We ran r²SCAN on HfTeCl2 (R3m) and found that its electron effective mass m* is 0.65 m_0.
We ran AK13 on Li2AcBSe4 (I-42m) and found that its directional harmonic mean hole mass ⟨1/mh*⟩⁻¹ is 0.796 m_0.
When α-As2Te3 (C2/m) is calculated with HSE06+D3(BJ), the volume per atom is 26.5 Å^3/atom. When As2Te3 (C2/m) is measured, the volume is 28.25 Å³/atom (diffraction).
When Ba6S5Te (C2/m) is calculated with LDA (remark: doubtful: it includes the strain energy of another functional's geometry), the formation energy is -2.11 eV per atom.
When NaLi2AsBr6 (R-3) is calculated with HSE, the calculated minimum direct band gap is 3.986 eV.
We ran TASK on CsK3Au2P2 (Pm) (remark: doubtful) and found that its directional harmonic mean hole mass ⟨1/mh*⟩⁻¹ is 2.526 m_0.
When GaBNSb (P3m1) is calculated with r²SCAN, the formation energy is 0.06 eV per atom.
We ran r²SCAN on In2GaAlP3Bi (Cm) and found that its volume per atom is 25.6 Å^3/atom.